Calculated properties

Q: What does r2SCAN+U give for cobalt(III) phosphate [C222₁]?
A: The maximum altermagnetic spin splitting is 0.27 eV, the avg. altermagnetic splitting ΔE_avg is 0.035 eV and the stabilization energy of the best altermagnetic state over the best non-altermagnetic state is 6.8 meV per magnetic atom.

Task: estimate the PBE result for NaPd3O4 [Pm-3n].
Answer: atomic volume 11.7 A^3/atom

Task: estimate the r²SCAN result for NaPt₂AlO₆ [P6₃/mcm].
Answer: ρ 6.56 g/cc, E_compound − E_competing phases 24 meV/atom and E_coh 4.79 eV/atom

In experiments on Na2BeSiO4 (Pca21), the volume is 10.51 Å³/atom (diffraction).
Task: estimate the r²SCAN result for Na₂BeSiO₄ [C222₁].
Answer: atomic volume 10.7 A^3/atom

Task: estimate the r2SCAN with spin-orbit coupling result for thallium hexafluoroantimonate [R3̄].
Answer: r²SCAN band gap including spin–orbit coupling 4.68 eV

Q: What does PBEsol give for MgGeTeO₆ [P312]?
A: The formation energy per atom is -1.70 eV/atom.

Task: estimate the r2SCAN+U result for VBrF [I4₁md].
Answer: formation energy per atom -1.94 eV/atom

Task: estimate the an optimally tuned hybrid (PBE-based) result for layered perovskite Rb₂MgF₄.
Answer: tuned SR EXX fraction 44.8 % and Wannier spread Ω of the orbital used for tuning 0.84 Å²

Q: What does r2SCAN+rVV10 give for BiMnSe₂I [C2/m]?
A: The transport spin polarization for the optimal current direction is 0.0 %, the maximum altermagnetic spin splitting is 0.00 eV and the avg. altermagnetic splitting ΔE_avg is 0.000 eV.

Task: estimate the r2SCAN+D4 result for LiNb3O6 [Immm].
Answer: ρ 5.47 g/cc, E_compound − E_competing phases 25 meV/atom and electronic DOS g(E_F) 0.08 per eV per atom

Q: What does r²SCAN give for ScIn2Sn2 [Cmmm]?
A: The atomic volume is 24.7 A^3/atom.

Task: estimate the r2SCAN+rVV10 result for SrMg₂N₂ [P3̄m1].
Answer: theoretical minimum vertical gap between the valence and conduction bands 2.43 eV